DFT results

[rev-vdW-DF2] TlInCl6 (C2), -2.4% biaxial strain in the (001) plane: computed smallest direct gap = 2.353 eV
[GGA-PBEsol] Ag12CuIn3 (P4/mmm), +2.4% uniaxial strain along [110], other dimensions held: computed band gap = 0.0 eV
[GGA-PBEsol] Zr2PtNiSi4 (Cmc2_1), Cmc21 order with 100% unlike pairs: volume = 16 Å³/atom
[MACE-MPA-0 (machine-learned potential)] BaSr2Cd3O6 (C2): volume = 19 Å³/atom
[LDA] Fe2Pd5Ni2Si (P4/mmm): net magnetic moment = 0.8 μB/atom
[LDA] Ti2Al2C3 (C2/m) (remark: doubtful: it includes the strain energy of another functional's geometry): formation energy = -0.4 eV/atom
[HSE06] MnFe3Al4 (P4/mmm) (remark: doubtful: it relaxed to a cell whose proportions differ from the given one's by over 8%): formation energy = -0.2 eV/atom
[GGA-PBEsol] PbZn3S4 (R3m): volume = 22 Å³/atom
[GGA-PBEsol] Rh6PdCu (C2/m), +0.75% biaxial strain in the (001) plane: density of states within about 0.4 eV of the Fermi level = 1.358 states/eV per atom, energy relative to the unstrained cell = 2.084 meV/atom, mean in-plane stress, positive in tension = 3.208 GPa
[r²SCAN+D3(BJ)] C8H7BrO2Ru (P-1): lattice constant a = 6.740 Å, lattice constant b = 7.477 Å, lattice constant c = 9.596 Å, density = 2.332 g/cm³, mean distance to the nearest neighbour = 1.232 Å; vs experiment: a = 6.108, b = 6.854, c = 11.658 Å (single crystal, 150 K, single-crystal X-ray diffraction, on the paper's own axes)
[GGA-PBEsol] BaSr2Ti3O9 (P-3m1), +2.4% biaxial strain in the (0001) plane, other dimensions held: mean electron effective mass = 0.57 m_e
[GGA-PBEsol] KTlCl4 (I4_1/a), +3% biaxial strain in the (100) plane: energy relative to the unstrained cell = 2.221 meV/atom, mean in-plane stress, positive in tension = 0.434 GPa
[PBEsol+D3] Cd4SSeTe2 (Amm2) (remark: doubtful: it includes the strain energy of another functional's geometry): energy relative to the Pmm2 order = 2.384 meV/atom
[PET-OMat-S (machine-learned potential)] L10 FeNi: volume = 11 Å³/atom; vs experiment: volume 11.49 Å³/atom (diffraction)
[r²SCAN] Pb2ZnSeTe2 (I4/mmm): formation energy = -0.4 eV/atom
[WC] LiBa2RuO6 (Fm-3m): density of states within about 0.2 eV of the Fermi level = 0.542 states/eV per atom